With vdW-DF-cx, we obtain for thortveitite-type In2Si2O7 a calculated direct gap E_g,dir of 2.593 eV.
With DD-PBE0, we obtain for orthorhombic InGa2P2Sb (space group Imm2) ([010] axis strained uniaxially by -1.5%) a calculated direct gap E_g,dir of 0.586 eV.
With revPBE0, we obtain for trigonal Cd2HgZn3Te6 (space group P3m1) a calculated direct gap E_g,dir of 1.948 eV.
With DD-PBE0, we obtain for hexagonal SrHOBr (space group P63mc) a calculated direct gap E_g,dir of 7.251 eV.
Calculations on Ga3Al2As3P2 (space group Cm) (+2.25% shear strain between [001] and [010]) with evGW0@r2SCAN yield a calculated direct gap E_g,dir of 2.087 eV.
Calculations on BiNO2F6 (space group Cmmm) (at 6 GPa) with HSEsol yield a calculated direct gap E_g,dir of 5.248 eV.
Calculations on coesite (SiO2) (+2.4% (100) biaxial strain) with DFT (PBEsol) yield a calculated direct gap E_g,dir of 5.392 eV. Measurements on unstrained SiO2 (P42/mnm) find an optical gap of 8.75 eV (single crystal, 290 K, optical absorption threshold).
With GFN1-xTB (tight binding), we obtain for tetragonal B7N4P3 (space group I-4m2) (pressurized to 1.5 GPa) a calculated direct gap E_g,dir of 2.748 eV.
With GW (G₀W₀@r2SCAN), we obtain for tetragonal ordered In0.25Ga0.5Al0.25Sb (space group P-42m) (+2% (001) biaxial strain) a calculated direct gap E_g,dir of 0.540 eV.
Calculations on rock-salt AlN (-3% (110) biaxial strain) with B1WC yield a calculated direct gap E_g,dir of 7.636 eV. In experiments on AlN (F-43m), the smallest direct gap is 5.93 eV (film, spectroscopic ellipsometry).
Calculations on orthorhombic CsAuZnSe2 (space group Cmme) (under +2.25% shear between [001] and [100]) with DFT (PBEsol) yield a calculated direct gap E_g,dir of 1.733 eV.
With HSE06 hybrid DFT, we obtain for rhombohedral NaScSe2 (space group R-3m) a calculated direct gap E_g,dir of 3.077 eV.
Calculations on monoclinic ordered Hf0.25Zr0.25Ti0.5NiGe (space group Pm) with N12-SX yield a calculated direct gap E_g,dir of 0.820 eV.
Calculations on monoclinic ordered Mg2Ta0.5Nb0.5N3 (space group Cm) (pressurized to 5 GPa) with DFT (PBEsol) yield a calculated direct gap E_g,dir of 1.817 eV.
Calculations on SiAsH (space group R3m) with r2SCANh yield a calculated direct gap E_g,dir of 3.600 eV.
Calculations on CsRbKSb (space group F-43m) with r2SCAN meta-GGA yield a calculated direct gap E_g,dir of 1.498 eV.